crystal	space group	theory	compression modulus [GPa]	observed
CuK₃O₂	P4₁2₁2, tetragonal	r²SCAN+U	34	-
As₂Cd₃Ga₂SSe₂	Cm, monoclinic	r2SCAN meta-GGA	59	-
SeTe	C2/m, monoclinic	r²SCAN+rVV10	48	-
Sb₄Sc₅Se	I4/m, tetragonal	r2SCAN meta-GGA	73	-
C₄Mo₂Ti₂V	P-3m1, trigonal	GGA-PBEsol	292	-
MgNi₂O₄	P2/m, monoclinic	r²SCAN+U	152	-
Al₃₅Sb₃₅Si₂	P31m, trigonal	r²SCAN+rVV10	57	-
Ca₂N₄OSrZn₄	R3m, rhombohedral	r2SCAN meta-GGA	126	-
FeRuSi₃	P2₁/c, monoclinic	r2SCAN meta-GGA	205	-
indium tellurate	P4₂/mnm, tetragonal	r2SCAN meta-GGA	184	-
Ca₃Ce₃La₇N₁₃	Cm, monoclinic	r2SCAN meta-GGA	123	-
Ti2NbC3	P-3m1	r2SCAN meta-GGA	279	-
CuO₅Pd₄	C2/c, monoclinic	r²SCAN+U	177	-
Cu₄LaO₁₂TaTi₂	P-1, triclinic	r²SCAN+U	205	-
orthorhombic GeS	Pnma	r²SCAN+D4	26	bulk modulus = 40.7 GPa (alpha-SnS type)
Pr4InTe3	Pm-3m	r²SCAN+rVV10	60	-
NaS₂Ta	P6₃/mmc, hexagonal	r2SCAN meta-GGA	88	-
germanium phosphide	Fm-3m, cubic	r2SCAN meta-GGA	99	-
B₂C₁₄Ca	Imm2, orthorhombic	r2SCAN meta-GGA	105	-
Co₂Ga₂O₈Ti	C2/m, monoclinic	r²SCAN+U	179	-
Sb₂Se₂Te	R3m, rhombohedral	r²SCAN+rVV10	34	-
Cu₈Ge₄LiMg₈Sn₄	F-43m, cubic	r²SCAN+rVV10	79	-
AlB2-type ScB2	P6/mmm	r2SCAN meta-GGA	196	bulk modulus = 196 GPa (powder, high-pressure X-ray diffraction)
InS₂Sn	P4/mmm, tetragonal	r²SCAN+rVV10	64	-